Calculated properties

Cs4Se2TeS3 (Cc) (P1 order with 62% unlike pairs) was studied in DFT-PBEsol, where its volume per atom equals 35.4 Å³/atom.

Co₃WSi₄ (R3) was studied in DFT-r2SCAN, where its volume per atom equals 11.8 Å³/atom.

Within PET-OMAD-S (machine-learned potential), AuCsBr₂I (I4/mmm) is found to have a volume per atom of 35.0 Å³/atom.

Within DFT-r2SCAN, Ga₅InB₂P₈ (R3m) (-0.8% axial strain in the [0001] direction) is found to have a volume per atom of 18.6 Å³/atom.

C₄H₂₀Cl₆Ir₂O₆ (P1̄) was studied in rVV10, where its volume per atom equals 11.1 Å³/atom.

PdTa₂ (I4/mcm) was studied in rVV10, where its volume per atom equals 18.0 Å³/atom.

Ga₂B₃N₅ (Cm) (+1.5% equibiaxial strain in (010)) was studied in DFT-r2SCAN, where its volume per atom equals 8.1 Å³/atom.

Cu₇Co (P6̄m2) was studied in DFT-r2SCAN, where its volume per atom equals 11.5 Å³/atom.

Within r²SCAN+SOC, ZnCu₂Sc₃ (P4/mmm) is found to have a volume per atom of 17.5 Å³/atom.

When SnNiCu2 (Fm-3m) at ambient pressure is measured, the volume is 13.26 Å³/atom (diffraction). Within DFT-r2SCAN, SnNiCu₂ (R3m) (at p = 10 GPa) is found to have a volume per atom of 12.7 Å³/atom.

Within DFT-PBEsol, AlCu₅Ru (R3m) is found to have a volume per atom of 12.2 Å³/atom.

As measured, ZnLa (Pm-3m) has a volume of 26.37 Å³/atom (diffraction). Within DFT-PBEsol, ZnLa (Pm3̄m) is found to have a volume per atom of 25.1 Å³/atom.

Bi₃SbSe₂Te₄ (Pm) was studied in GFN1-xTB (tight binding), where its volume per atom equals 28.7 Å³/atom.

Within DFT-PBEsol, GaS (P63/mmc) (started as wurtzite) (remark: doubtful) is found to have a volume per atom of 21.0 Å³/atom.

Within optB86b-vdW, Al₂NiFe (P4/mmm) is found to have a volume per atom of 11.7 Å³/atom.

Cd₄MgSSe₄ (R3m) was studied in DFT-r2SCAN, where its volume per atom equals 27.6 Å³/atom.

Within rev-vdW-DF2, InSbS₃ (Cmc2₁) is found to have a volume per atom of 23.9 Å³/atom.

SnAl₂Se (I4̄2d) (at p = 4 GPa) was studied in DFT-HSE06, where its volume per atom equals 25.1 Å³/atom.

Zn₂Cu₂Mg₃P₄ (P3̄m1) was studied in DFT-r2SCAN, where its volume per atom equals 16.2 Å³/atom.

Within DFT-HSE06, Sn₂PbSr₃O₉ (P3̄m1) (at p = 8 GPa) is found to have a volume per atom of 13.3 Å³/atom.

Within DFT-PBEsol, Mn₂ScCaGe₂ (P3̄m1) is found to have a volume per atom of 18.4 Å³/atom.

β-Ge₃N₄ (P6₃/m) was studied in DFT-HSE06, where its volume per atom equals 12.3 Å³/atom.

Within optB88-vdW, Ti2CuAl (Pmmm) (-1.5% biaxial strain in the (001) plane) is found to have a volume per atom of 14.9 Å³/atom.

Pb₂HgSr₄ (R3̄m) was studied in DFT-PBEsol, where its volume per atom equals 36.5 Å³/atom.